Calculated properties

[r2SCAN+rVV10] ThAsTe in I4/mmm: density ρ = 8.85 g/cm^3, E_compound − E_competing phases = -53 meV per atom, atomisation energy per atom = 5.38 eV per atom, density of states at the Fermi energy = 0.27 per eV per atom
[DFT-r2SCAN] Bi2Mn2Ca in P-3m1: density ρ = 6.69 g/cm^3, E_compound − E_competing phases = -12 meV per atom, atomisation energy per atom = 3.04 eV per atom
[DFT-r2SCAN] SiAs in R3m: net magnetic moment μ = 0.0 μB/atom
[DFT-PBE] CoY2NaO6 in P21/c: net magnetic moment μ = 0.2 μB/atom
[DFT-r2SCAN] Tl3VO4 in R3m: density ρ = 7.67 g/cm^3, E_compound − E_competing phases = -34 meV per atom, atomisation energy per atom = 4.46 eV per atom
[DFT-r2SCAN] Cr2LiF6 in P1: density ρ = 3.55 g/cm^3, E_compound − E_competing phases = 43 meV per atom, atomisation energy per atom = 4.51 eV per atom
[DFT-PBE] AlB3O6 in I212121: net magnetic moment μ = 0.0 μB/atom
[r2SCAN+rVV10] RbBO2 in Cmc21: volume = 16 A^3/atom; vs measured: RbBO2 (R-3c): volume = 16.12 Å³/atom (293 K, diffraction)
[DFT-HSE06] EuSO4 in Cmcm: Eg (HSE06) = 3.63 eV
[DFT-HSE06] RbNaNiAs2 in Cmcm: theoretical Eg (direct) = 1.52 eV
[DFT-r2SCAN] La4As3 in I-43d: enthalpy of formation = -1.5 eV per atom
[DFT-r2SCAN] InAgF4 in I41/amd: volume = 13 A^3/atom
[r2SCAN+rVV10] LaCsTe4 in P4/nbm: enthalpy of formation = -1.2 eV per atom
[DFT-r2SCAN] BaPo in Fm-3m: density ρ = 6.16 g/cm^3, E_compound − E_competing phases = -281 meV per atom, atomisation energy per atom = 3.99 eV per atom; vs measured: density = 6.3 g/cm³ (halite type)
[DFT-r2SCAN] LuPt2Si in Pnma: enthalpy of formation = -1.2 eV per atom
[DFT-PBE] CaSc2O4 in Fd-3m: density ρ = 3.40 g/cm^3, E_compound − E_competing phases = -8 meV per atom, atomisation energy per atom = 6.62 eV per atom; vs measured: CaSc2O4 (Pnma): density = 3.89 g/cm³
[DFT-r2SCAN] BeLi3F5 in P-31m: theoretical energy gap = 8.9 eV
[DFT-r2SCAN] CdSO3 in P21/c: enthalpy of formation = -1.4 eV per atom
[r2SCAN+rVV10] TaInS2 in P-6m2: enthalpy of formation = -1.0 eV per atom
[DFT-r2SCAN] W3CoB3 in Cmcm: enthalpy of formation = -0.4 eV per atom
[DFT-PBE] Ge3B4O8Te4 in P1: theoretical Eg (direct) = 1.22 eV
[rev-vdW-DF2] MgCsI3 in Pm-3m: density ρ = 4.52 g/cm^3, E_compound − E_competing phases = 45 meV per atom
[DFT-PBE] Bi3O3ClF2 in Aem2: volume = 17 A^3/atom
[r2SCAN+U] CoNiCl4 in Imma: density ρ = 3.43 g/cm^3, E_compound − E_competing phases = 9 meV per atom
[DFT-r2SCAN] OsLiO3 in P6322: density ρ = 8.90 g/cm^3, E_compound − E_competing phases = 21 meV per atom, atomisation energy per atom = 5.14 eV per atom, density of states at the Fermi energy = 0.04 per eV per atom
[DFT-PBEsol] Al2TlCsO4 in C2: enthalpy of formation = -2.3 eV per atom
[DFT-r2SCAN] TiZr2NS2 in P63/mmc: enthalpy of formation = -1.8 eV per atom
[DFT-HSE06] Tl3AsS3 in R3c: theoretical energy gap = 1.9 eV
[r2SCAN+D4] As3PTeS4 in P-1: net magnetic moment μ = 0.0 μB/atom
[r2SCAN+DMFT on the frontier bands at 600 K, paramagnetic] Ru2BaO6 in P-31m, bands: r2scan, kelvin: 600: paramagnetic gap from DMFT on the frontier bands = 1.8 eV, persistent local magnetic moment along one axis in the paramagnetic state (frontier-band DMFT) = 2.9 Bohr magnetons, instantaneous on-site magnetic moment along a single axis from dynamical mean-field theory applied to the frontier bands = 2.93 Bohr magnetons
[DFT-r2SCAN] Ti4VOs2Cu in P4/mmm, no spin: density ρ = 9.79 g/cm^3, atomisation energy per atom = 5.87 eV per atom, density of states at the Fermi energy = 0.877 per eV per atom
[r2SCAN+U] VRbF3 in P63/mmc: volume = 15 A^3/atom; vs measured: VRbF3 (Pm-3m): volume = 14.63 Å³/atom (diffraction)